Within DFT-HSE06, BiLaNa2Se4 (P2/m) is found to have a calculated band gap Eg of 2.1 eV.
Bi2SnSe2Te2 (R3m) (+1.6% biaxial (0001) strain at constant perpendicular cell length) was studied in optB86b-vdW, where its elastic strain energy equals 4.457 meV atom⁻¹ and its mean biaxial stress (tension positive) equals 1.447 GPa.
Al2AgAu2La (P-3m1) (lattice parameters set to SrAu2AgAl2 values) was studied in HISS, where its electronic density of states near the Fermi level (within about 0.2 eV) equals 0.393 states/eV per atom.
ScAlN2 (R3m) (+1% biaxial strain in the (0001) plane) was studied in DFT-r2SCAN, where its strain along the (0001) plane normal equals -0.560 %.
Within DFT-r2SCAN, In2CO (I-42d) is found to have a lattice parameter along the a axis of 5.008 Å, a lattice constant c of 10.45 Å, a theoretical density of 6.528 g/cm³ and an average nearest-neighbor distance ⟨dNN⟩ of 2.181 Å.
InZnPdBa (R3m) was studied in DFT-PBEsol, where its formation energy from the elements equals -0.5 eV atom⁻¹.
Within AM05, Li3SbTe4 (I-42m) is found to have a formation energy from the elements of -0.5 eV atom⁻¹.
Within DFT-PBEsol, Zr3C2 (P-3m1) is found to have an atomic volume of 15 Å^3/atom.
barium hexafluoronickelate(IV) (R-3) was studied in DFT-PBEsol, where its theoretical density equals 4.707 g/cm³, its average nearest-neighbor distance ⟨dNN⟩ equals 1.901 Å, its lattice parameter along the a axis equals 5.166 Å and its mean Ba-site bond distance (CN = 6) equals 2.746 Å.
HgLaMg2P3 (P63/mmc) was studied in DFT-PBEsol (remark: doubtful: the smearing may have much effect on the result; without LO-TO splitting), where its highest-frequency Γ mode without LO–TO splitting equals 364 1/cm.
Within DFT-r2SCAN, AlTi2N (R3m) is found to have an electronic density of states near the Fermi level (within about 0.2 eV) of 0.440 states/eV per atom, a Fermi velocity averaged over the Fermi surface of 3.799 10⁵ m/s, a Drude plasma energy ħω_p averaged over directions of 3.867 eV, an in-plane Drude plasma frequency of 4.267 eV, a bare c-axis plasma frequency ωp,c of 2.904 eV and a bulk resistivity × MFP, directional mean of 14.33 10⁻¹⁶ Ω m².
Within DFT-HSE06, ZrAg3KSe4 (P-43m) is found to have a formation energy from the elements of -0.9 eV atom⁻¹.
Within DFT-PBEsol, ZnCu2SiSSe3 (Cm) (-0.8% biaxial strain parallel to (001)) (remark: without LO-TO splitting) is found to have a highest-frequency Γ mode without LO–TO splitting of 452 1/cm.
Within DFT-HSE06, Ruddlesden-Popper Ba2SnO4 (I4/mmm) (+4.5% shear strain between [001] and [100]) (remark: without LO-TO splitting) is found to have a highest-frequency Γ mode without LO–TO splitting of 607 1/cm.
SnSi4Ge2C (Pm) (-1% biaxial strain parallel to (001)) was studied in DFT (LDA), where its electronic density of states near the Fermi level (within about 0.2 eV) equals 0.127 states/eV per atom, its elastic strain energy equals 2.152 meV atom⁻¹ and its mean biaxial stress (tension positive) equals -1.630 GPa.
Within MACE-MPA-0 (machine-learned potential), AuYOSe (Cmme) is found to have an atomic volume of 19 Å^3/atom.
Within PET-MAD-S 1.6 (machine-learned potential), Ba2SH2 (I4/mmm) is found to have a VRH shear modulus G of 20.82 GPa, an E_Hill of 53.28 GPa, a C11 of 87.35 GPa, a C12 of 10.79 GPa, a C13 of 21.09 GPa and a C33 of 82.27 GPa.
BiBa2K2Sb (P-4m2) was studied in PBE0, where its lowest q = 0 optical phonon frequency ν_opt (minus sign if imaginary) equals 29.59 1/cm.
Within DFT-HSE06, InRbPH (P63mc) is found to have a calculated smallest valence-to-conduction band gap at the same k-point of 2.065 eV.
Rh2O3(II)-type indium oxide (-1.5% biaxial strain parallel to (010)) was studied in DFT-HSE06 (remark: without LO-TO splitting), where its highest-frequency Γ mode without LO–TO splitting equals 644 1/cm. When unstrained In2O3 (cubic bixbyite, Ia-3) is measured, the highest zone-centre phonon is 636.2 cm⁻¹ (single crystal, 10 K, Raman spectroscopy).
Within DFT-HSE06, Ni2CuSn (I4/mmm) (remark: doubtful: it relaxed to a cell whose proportions differ from the given one's by over 8%; without LO-TO splitting) is found to have a highest-frequency Γ mode without LO–TO splitting of 236 1/cm.
Within DFT-r2SCAN, GePb3C3Sn (Amm2) is found to have a theoretical density of 8.382 g/cm³, an average nearest-neighbor distance ⟨dNN⟩ of 2.351 Å, a lattice parameter along the a axis of 3.838 Å, a lattice parameter b of 7.835 Å, a lattice constant c of 11.19 Å and an average first-shell bond length around the Pb site of 2.350 Å.
K2RbCl3 (P-3m1) was studied in WC, where its calculated band gap Eg equals 5.0 eV.
Within DFT (LDA), 1T-HfS2 (P-3m1) is found to have a lowest q = 0 optical phonon frequency ν_opt (minus sign if imaginary) of 156.6 1/cm.